Simulation summary

GeNi2O4 (space group Fd-3m) was studied in DFT (PBEsol), where its calculated density equals 6.078 g/cm³, its avg. NN distance r<sub>NN</sub> equals 1.875 Å and its unit cell dimension a equals 8.219 Å. Experimentally, it has a = 8.218 Å (powder XRD).
Within DFT (PBEsol), ZnAl (space group Cmmm) is found to have a calculated density of 4.817 g/cm³, an avg. NN distance r<sub>NN</sub> of 2.639 Å, a unit cell dimension a of 2.639 Å, a b lattice parameter of 5.039 Å, a c of 4.788 Å and an average nearest-neighbor distance at the 10-coordinate Zn site of 2.759 Å.
tetragonal CoPtRuSi<sub>6</sub> (space group I4mm, No. 107) was studied in DFT (PBE), where its calculated density equals 6.562 g/cm³, its avg. NN distance r<sub>NN</sub> equals 2.384 Å, its unit cell dimension a equals 3.859 Å, its c equals 17.79 Å and its average nearest-neighbor distance at the 8-coordinate Pt site equals 2.516 Å.
Mo2SSe3 (space group P-3m1) (P-3m1 order with 5% unlike pairs) was studied in PBE+D3(BJ), where its calculated density equals 6.675 g/cm³, its avg. NN distance r<sub>NN</sub> equals 2.486 Å, its unit cell dimension a equals 3.244 Å and its c equals 25.16 Å.
InGa5S6 (space group Cm) was studied in r2SCAN+D3(BJ), where its calculated density equals 4.082 g/cm³, its avg. NN distance r<sub>NN</sub> equals 2.340 Å, its unit cell dimension a equals 6.280 Å, its b lattice parameter equals 10.88 Å, its c equals 8.087 Å and its angle β between the conventional lattice vectors a and c equals 105.0 °.
Within DFT (PBEsol), Li2MnV3O8 (space group R3m) is found to have a calculated density of 4.198 g/cm³, an avg. NN distance r<sub>NN</sub> of 1.924 Å, a unit cell dimension a of 5.719 Å, a c of 14.64 Å and an average nearest-neighbor distance at the 6-coordinate V site of 1.941 Å.
monoclinic InO<sub>3</sub>Sc (space group Cm, No. 8) was studied in DFT (PBE), where its calculated density equals 5.298 g/cm³, its avg. NN distance r<sub>NN</sub> equals 2.080 Å, its unit cell dimension a equals 12.13 Å, its b lattice parameter equals 3.253 Å, its c equals 6.894 Å and its angle β between the conventional lattice vectors a and c equals 106.7 °.
δ-Al3Pd2 (space group P-3m1) was studied in DFT (PBE), where its calculated density equals 6.001 g/cm³, its avg. NN distance r<sub>NN</sub> equals 2.546 Å, its unit cell dimension a equals 4.249 Å, its c equals 5.200 Å and its average nearest-neighbor distance at the 11-coordinate Pd site equals 2.708 Å. Experiment gives Al3Pd2 (P-3m1) a density of 6.132 g/cm³ (X-ray) and a = 4.219, c = 5.161 Å (D5_13).
dolomite-type B<sub>2</sub>BaO<sub>6</sub>Sn was studied in r2SCAN meta-GGA, where its calculated density equals 4.798 g/cm³, its avg. NN distance r<sub>NN</sub> equals 1.580 Å, its unit cell dimension a equals 5.048 Å, its c equals 17.58 Å and its average nearest-neighbor distance at the 6-coordinate Ba site equals 2.721 Å.
trigonal Fe<sub>2</sub>PdPt (space group P3m1, No. 156) was studied in DFT (PBEsol), where its calculated density equals 12.76 g/cm³, its avg. NN distance r<sub>NN</sub> equals 2.597 Å, its unit cell dimension a equals 2.674 Å, its c equals 8.686 Å and its average nearest-neighbor distance at the 12-coordinate Pt site equals 2.706 Å.
monoclinic FePt<sub>3</sub> (space group C2/m, No. 12) was studied in DFT (PBEsol), where its calculated density equals 18.58 g/cm³, its avg. NN distance r<sub>NN</sub> equals 2.682 Å, its unit cell dimension a equals 9.071 Å, its b lattice parameter equals 2.720 Å, its c equals 4.727 Å and its angle β between the conventional lattice vectors a and c equals 100.7 °. In the lab, FePt3 (isoferroplatinum, Pm-3m) shows a density of 18.41 g/cm³ (calculated from X-ray cell).
ScBi2TiO6 (space group R3) was studied in DFT (PBE), where its calculated density equals 7.591 g/cm³, its avg. NN distance r<sub>NN</sub> equals 2.089 Å, its unit cell dimension a equals 5.806 Å, its c equals 13.64 Å and its average nearest-neighbor distance at the 6-coordinate Ti site equals 2.052 Å.
Within DFT (PBEsol), trigonal Ga<sub>2</sub>InSb<sub>3</sub> (space group P3m1, No. 156) is found to have a calculated density of 5.633 g/cm³, an avg. NN distance r<sub>NN</sub> of 2.671 Å, a unit cell dimension a of 4.412 Å, a c of 10.84 Å and an average nearest-neighbor distance at the 4-coordinate In site of 2.769 Å.
HfZrNb2N4 (space group Pmm2) was studied in r2SCAN meta-GGA, where its calculated density equals 9.474 g/cm³, its avg. NN distance r<sub>NN</sub> equals 2.232 Å, its unit cell dimension a equals 3.063 Å, its b lattice parameter equals 5.515 Å, its c equals 5.309 Å and its average nearest-neighbor distance at the 6-coordinate Zr site equals 2.261 Å.
Within DFT (PBEsol), tetragonal HfN<sub>2</sub>Zr (space group P4/mmm, No. 123) is found to have a calculated density of 10.69 g/cm³, an avg. NN distance r<sub>NN</sub> of 2.260 Å, a unit cell dimension a of 3.196 Å, a c of 4.527 Å and an average nearest-neighbor distance at the 6-coordinate Zr site of 2.261 Å.
Within DFT (PBEsol), orthorhombic BaILuO<sub>2</sub> (space group Cmcm, No. 63) is found to have a calculated density of 6.552 g/cm³, an avg. NN distance r<sub>NN</sub> of 2.515 Å, a unit cell dimension a of 6.050 Å, a b lattice parameter of 13.69 Å and a c of 5.769 Å.
orthorhombic AgGaHg<sub>2</sub>S<sub>4</sub> (space group Pmn2<sub>1</sub>, No. 31) was studied in r2SCAN meta-GGA, where its calculated density equals 6.171 g/cm³, its avg. NN distance r<sub>NN</sub> equals 2.388 Å, its unit cell dimension a equals 8.171 Å, its b lattice parameter equals 6.970 Å, its c equals 6.681 Å and its average nearest-neighbor distance at the 4-coordinate Hg site equals 2.570 Å.
Within DFT (PBEsol), CuFeCl4 (space group Cmmm) is found to have a calculated density of 3.609 g/cm³, an avg. NN distance r<sub>NN</sub> of 2.347 Å, a unit cell dimension a of 7.905 Å, a b lattice parameter of 8.813 Å, a c of 3.450 Å and an average nearest-neighbor distance at the 3-coordinate Cl site of 2.428 Å.
Within DFT (PBEsol), In2Te5 (space group I4/m) is found to have a calculated density of 6.202 g/cm³, an avg. NN distance r<sub>NN</sub> of 2.856 Å, a unit cell dimension a of 7.984 Å, a c of 7.290 Å and an average nearest-neighbor distance at the 4-coordinate In site of 2.829 Å.
Within DFT (PBEsol), cubic Hf<sub>3</sub>O<sub>8</sub>Sn (space group P-43m, No. 215) is found to have a calculated density of 9.965 g/cm³, an avg. NN distance r<sub>NN</sub> of 2.054 Å, a unit cell dimension a of 5.070 Å and an average nearest-neighbor distance at the 4-coordinate Sn site of 1.979 Å.
orthorhombic Ag<sub>2</sub>CdSe<sub>4</sub>Si (space group Fmm2, No. 42) was studied in DFT (PBEsol), where its calculated density equals 5.579 g/cm³ and its avg. NN distance r<sub>NN</sub> equals 2.421 Å.
tetragonal CS<sub>2</sub>Zr<sub>2</sub> (space group I4/mmm, No. 139) was studied in PBE+D3(BJ), where its calculated density equals 4.338 g/cm³, its avg. NN distance r<sub>NN</sub> equals 2.393 Å, its unit cell dimension a equals 4.386 Å, its c equals 10.29 Å and its average nearest-neighbor distance at the 2-coordinate Zr site equals 2.193 Å.
Within DFT (PBEsol), hexagonal SiYZn (space group P-62m, No. 189) is found to have a calculated density of 5.452 g/cm³, an avg. NN distance r<sub>NN</sub> of 2.695 Å, a unit cell dimension a of 6.903 Å, a c of 4.038 Å and an average nearest-neighbor distance at the 12-coordinate Zn site of 2.951 Å.
Within DFT (PBE), cubic CGeO<sub>4</sub> (space group F-43m, No. 216) is found to have a calculated density of 2.698 g/cm³, an avg. NN distance r<sub>NN</sub> of 1.435 Å, a unit cell dimension a of 7.153 Å and an average nearest-neighbor distance at the 4-coordinate C site of 1.378 Å.
Within DFT-LDA, B1 cadmium oxide is found to have a calculated density of 8.448 g/cm³, an avg. NN distance r<sub>NN</sub> of 2.328 Å, a unit cell dimension a of 4.656 Å and an average nearest-neighbor distance at the 6-coordinate Cd site of 2.328 Å. In experiments on CdO (Fm-3m), the density is 8.15 g/cm³ (293 K, crystalline) and a = 4.695 Å (cubic).
Within DFT (PBEsol), monoclinic Ge<sub>4</sub>Pd<sub>3</sub>Pt (space group Pm, No. 6) is found to have a calculated density of 10.48 g/cm³, an avg. NN distance r<sub>NN</sub> of 2.484 Å, a unit cell dimension a of 5.720 Å, a b lattice parameter of 3.619 Å, a c of 6.159 Å and an angle β between the conventional lattice vectors a and c of 90.02 °.
rhombohedral AlO<sub>3</sub>Ti (space group R3c, No. 161) was studied in DFT (PBEsol), where its calculated density equals 4.306 g/cm³, its avg. NN distance r<sub>NN</sub> equals 1.899 Å, its unit cell dimension a equals 4.962 Å, its c equals 13.33 Å and its average nearest-neighbor distance at the 6-coordinate Ti site equals 2.042 Å.
Within DFT (PBEsol), rhombohedral CuW (space group R-3m, No. 166) is found to have a calculated density of 14.80 g/cm³, an avg. NN distance r<sub>NN</sub> of 2.676 Å, a unit cell dimension a of 2.676 Å, a c of 13.43 Å and an average nearest-neighbor distance at the 12-coordinate Cu site of 2.698 Å.
Within DFT (PBEsol), 3C-SiC (space group F-43m) (+1.2% uniaxial strain along [001]) is found to have a calculated density of 3.196 g/cm³, an avg. NN distance r<sub>NN</sub> of 1.891 Å, a shortest Si–neighbor distance in the first coordination shell of 1.891 Å, a longest Si–X distance (X = first-shell neighbor) of 1.891 Å and an average transverse strain of -0.303 %. As measured, unstrained SiC (β, face-centered cubic, F-43m) has a density of 3.22 g/cm³ (X-ray density).
Within DFT (PBEsol), orthorhombic C<sub>4</sub>IrSc<sub>3</sub> (space group Immm, No. 71) is found to have a calculated density of 6.841 g/cm³, an avg. NN distance r<sub>NN</sub> of 1.874 Å, a unit cell dimension a of 3.408 Å, a b lattice parameter of 4.416 Å, a c of 12.10 Å and an average nearest-neighbor distance at the 4-coordinate Ir site of 2.137 Å. In experiments on it, a = 3.396, b = 4.45, c = 12.245 Å (polycrystal, powder X-ray diffraction, on the paper's own axes).
Within DFT (PBEsol), trigonal AlGa<sub>2</sub>InO<sub>6</sub> (space group P-3m1, No. 164) is found to have a calculated density of 5.858 g/cm³, an avg. NN distance r<sub>NN</sub> of 1.961 Å, a unit cell dimension a of 3.211 Å, a c of 11.97 Å and an average nearest-neighbor distance at the 6-coordinate Al site of 2.052 Å.
rhombohedral Ca<sub>3</sub>O<sub>9</sub>W<sub>2</sub> (space group R-3c, No. 167) was studied in DFT-LDA, where its calculated density equals 6.368 g/cm³, its avg. NN distance r<sub>NN</sub> equals 2.005 Å, its unit cell dimension a equals 9.388 Å, its c equals 12.95 Å and its average nearest-neighbor distance at the 12-coordinate Ca site equals 2.695 Å.